{"formula": "Mg-Pt compound Mg2Pt", "sg": "I4/mcm", "xc": "PBEsol with the coupling to phonons", "Sommerfeld coefficient [mJ/(mol K²)]": 2.59}
{"formula": "AcBN2", "sg": "Cmc21", "xc": "DFT-r2SCAN", "E_form [eV per atom]": -1.5}
{"formula": "calcium ruthenium hydride (Ca2RuH6)", "sg": "Fm-3m", "xc": "PBEsol, fully quasi-harmonic", "mean linear thermal expansion coefficient at 300 K (full QHA, PBEsol) [ppm/°C]": 19.6}
{"formula": "AgAuH2S2", "sg": "P2/c", "xc": "r2SCAN+D4", "ρ [g/cm³]": 5.60, "energy above the lowest-energy combination of other phases [meV atom⁻¹]": 44}
{"formula": "cubic perovskite KCaH3", "xc": "HSE06+D3", "theoretical E_gap [eV]": 4.5}
{"formula": "Ti-Pd compound TiPd5", "sg": "Cmmm", "xc": "DFT-r2SCAN", "V/N [Å³ per atom]": 15}
{"formula": "Tl4(IO3)I3", "sg": "Cm", "xc": "r2SCAN+rVV10", "remark": "without LO-TO splitting", "highest phonon wavenumber at q = 0 (without LO–TO splitting) [cm⁻¹]": 758}
{"formula": "Cd2(SO4)S", "sg": "I-42d", "xc": "DFT-r2SCAN", "conduction-band effective mass [m_e]": 0.39}
{"formula": "Be2W2BN5", "sg": "R3m", "xc": "DFT-r2SCAN", "ρ [g/cm³]": 9.35, "energy above the lowest-energy combination of other phases [meV atom⁻¹]": 88, "atomization energy per atom [eV per atom]": 6.29}
{"formula": "rhombohedral LiNbO3", "sg": "R3c", "xc": "DFT-HSE06", "theoretical E_gap [eV]": 5.0, "observed": "optical gap 3.95 eV (taking the gap as indirect, at an unstated temperature, by optical absorption, on a near-stoichiometric single crystal)"}
{"formula": "LuScTeO6", "sg": "P312", "xc": "r2SCAN+rVV10", "V/N [Å³ per atom]": 12}
{"formula": "Li-Mg-Pd-Sn compound LiMgPdSn", "sg": "F-43m", "xc": "DFT-r2SCAN", "V/N [Å³ per atom]": 17, "observed": "volume 16.54 Å³/atom (diffraction)"}
{"formula": "lead tin sulfide (PbSnS2)", "sg": "Pmc21", "xc": "rev-vdW-DF2", "ρ [g/cm³]": 6.26, "energy above the lowest-energy combination of other phases [meV atom⁻¹]": 22, "observed": "PbSnS2 (teallite, Pnma): density 6.4 g/cm³"}
{"formula": "yttrium gallium oxide (YGaO)", "sg": "Cmcm", "xc": "r2SCAN+rVV10", "minimum principal-axis plasma energy ħω_p,min [eV]": 0.58, "solar-weighted absorptance of a planar surface [%]": 48, "localized surface plasmon resonance quality factor −ε_1/ε_2 at 1064 nm": 3.66, "reflectance R at λ = 1064 nm [%]": 70, "visible light transmittance of a film 10 nm thick [%]": 63, "polarization-dependent reflectance difference (1064 nm) [points]": 68}
{"formula": "AgIn2Se3I", "sg": "P1", "xc": "r2SCAN+rVV10", "V/N [Å³ per atom]": 30}
{"formula": "AlHS2", "sg": "Cc", "xc": "DFT-r2SCAN", "V/N [Å³ per atom]": 19}
{"formula": "LiRhGa2", "sg": "Fm-3m", "xc": "DFT-r2SCAN", "ρ [g/cm³]": 7.64, "atomization energy per atom [eV per atom]": 3.75, "density of states at the Fermi level [per eV per atom]": 0.34}
{"formula": "Na3BO3", "sg": "P21/c", "xc": "DFT-r2SCAN", "electronic dielectric constant": 2.34, "wavenumber of the softest optical phonon [cm⁻¹]": 68, "max. Gamma-point phonon frequency (incl. LO/TO splitting) [cm⁻¹]": 1313, "Pekar factor 1/ε_∞ − 1/ε_0": 0.259}
{"formula": "lithium niobium tungsten oxide (LiNbWO6)", "sg": "R3", "xc": "DFT-HSE06", "E_form [eV per atom]": -2.4}
{"formula": "K2SiH2F4", "sg": "Imm2", "xc": "r2SCAN+rVV10", "E_form [eV per atom]": -2.4}
{"formula": "NaBiP2S6", "sg": "P21", "xc": "DFT-r2SCAN", "E_form [eV per atom]": -0.6}
{"formula": "L21 Ru2MnSi", "case": "double counting: fixed, kelvin: 600", "xc": "PBEsol+DMFT at 600 K with a fixed double counting, paramagnetic", "theoretical paramagnetic-phase band gap from dynamical mean-field theory [eV]": 0.0, "largest PM-state long-lived site magnetic moment along one axis calculated with DMFT [μB]": 3.1, "largest DMFT instantaneous on-site magnetic moment (z component) [μB]": 3.38}
{"formula": "silver rhenium oxide (AgReO4)", "sg": "P3121", "xc": "DFT-HSE06", "theoretical lowest direct bandgap [eV]": 3.99}
{"formula": "Nb3AsSe3", "sg": "P63/m", "xc": "r2SCAN, from the Fermi surface", "directionally averaged Drude plasma energy [eV]": 1.81}
{"formula": "YHg3", "sg": "P63/mmc", "xc": "r2SCAN+rVV10", "spin polarization of the current (negative for minority spin) [%]": 0.0, "root-mean-square Fermi speed ⟨v_F²⟩^(1/2) [10⁵ m/s]": 7.27, "ω_p,min over all directions [eV]": 4.92, "resistivity–mean free path product [10⁻¹⁶ Ω m²]": 14.2, "ρ_0λ along the optimal transport axis [10⁻¹⁶ Ω m²]": 13.7, "ρλ along the worst axis [10⁻¹⁶ Ω m²]": 15.2}
{"formula": "lithium silver arsenide (Li5AgAs2)", "sg": "P3m1", "xc": "DFT-HSE06", "V/N [Å³ per atom]": 16}
{"formula": "KGaI2Br2", "sg": "Cc", "xc": "r2SCAN+rVV10", "ρ [g/cm³]": 3.74, "energy above the lowest-energy combination of other phases [meV atom⁻¹]": 10, "atomization energy per atom [eV per atom]": 2.79}
{"formula": "Ni3PbBiS2", "sg": "R-3m", "xc": "DFT-r2SCAN", "net magnetization [μB per atom]": 0.0}
{"formula": "mercury scandium sulfide (HgSc2S4)", "sg": "Fd-3m", "case": "temperature: 300", "xc": "PET-OMat, anharmonic (SCPH), static frequency at 300 K, on a structure that the potential relaxed and DFT didn't", "lowest static optical phonon frequency at Γ (SCPH, ML potential, 300 K) [cm⁻¹]": 51}
{"formula": "Mg-Sn compound MgSn", "sg": "P4/mmm", "xc": "DFT-PBEsol", "E_form [eV per atom]": -0.2}
{"formula": "Ce-Ni-Pb compound CeNiPb", "sg": "F-43m", "xc": "DFT-PBEsol", "ρ [g/cm³]": 9.99}
{"formula": "Zr-Nb-Zn compound Zr3Nb4Zn", "sg": "P4/mmm", "xc": "DFT-r2SCAN", "E_form [eV per atom]": -0.1}